First-principles data

1. C49-TiSi2: AM05 mean atomic volume 13.8 Å^3/atom; vs experiment: TiSi2 (Fddd): volume = 14.14 Å³/atom (diffraction)
2. Mg1 Se2 Te3 Zn4 in #160: GGA-PBEsol mean atomic volume 26.6 Å^3/atom
3. In1 Na1 Nb1 Te4 Tl1 in #23: PET-OMat-S (machine-learned potential) mean atomic volume 35.2 Å^3/atom
4. Al2 In3 P4 Sb1 in #44: HISS+SOC mean atomic volume 24.7 Å^3/atom
5. B2 Ni1 in #194: HSE06 mean atomic volume 7.9 Å^3/atom
6. B2NP in P3m1, +3% biaxial strain in the (10-10) plane: GFN1-xTB (tight binding) mean atomic volume 9.4 Å^3/atom
7. Be1 Te3 Zn2 in #156: PET-MAD-S 1.6 (machine-learned potential) mean atomic volume 26.6 Å^3/atom
8. B5P2As2Sb in R3m: MACE-MPA-0 (machine-learned potential) mean atomic volume 13.9 Å^3/atom
9. Hg4 S1 Se3 in #160: GGA-PBEsol mean atomic volume 28.0 Å^3/atom
10. Co4 Ni1 Pd3 in #21: PET-OMat-S (machine-learned potential) mean atomic volume 12.7 Å^3/atom
11. Co4 Ga3 Mn1 in #166, biaxially strained by -3.6% in the (0001) plane: SevenNet-0 (machine-learned potential) mean atomic volume 11.4 Å^3/atom
12. ZnGa7 in Fm-3m: r²SCAN mean atomic volume 17.3 Å^3/atom
13. Ga1 In1 N2 Sc4 in #187: PET-OMat-S (machine-learned potential) mean atomic volume 16.7 Å^3/atom
14. In2 Lu1 S2 Te2 in #8: HISS mean atomic volume 28.5 Å^3/atom
15. B3 K1 S5 in #1: GGA-PBEsol mean atomic volume 20.4 Å^3/atom
16. In1 Li1 O2 in #156: PET-OMAD-S (machine-learned potential) mean atomic volume 11.8 Å^3/atom
17. Ag1 Ga1 Mg2 O4 in #121: SevenNet-0 (machine-learned potential) mean atomic volume 13.2 Å^3/atom
18. Sm2Rh6BC in Fm-3m: HSE06 mean atomic volume 14.6 Å^3/atom
19. Ag3 Bi1 Se4 in #12: HSE06 mean atomic volume 23.6 Å^3/atom
20. Cd1 F8 Mg3 in #71: GGA-PBEsol mean atomic volume 12.1 Å^3/atom
21. Hf2S3Se in Pm: rVV10 mean atomic volume 23.5 Å^3/atom
22. Ag2 Eu1 Ga1 Ge1 in #107: GGA-PBEsol mean atomic volume 20.0 Å^3/atom
23. Ba2 Cd2 In1 in #71: r²SCAN+SOC mean atomic volume 34.7 Å^3/atom
24. Cd1 F6 Pt1 in #148: LDA mean atomic volume 12.1 Å^3/atom; vs experiment: volume = 13.82 Å³/atom (diffraction)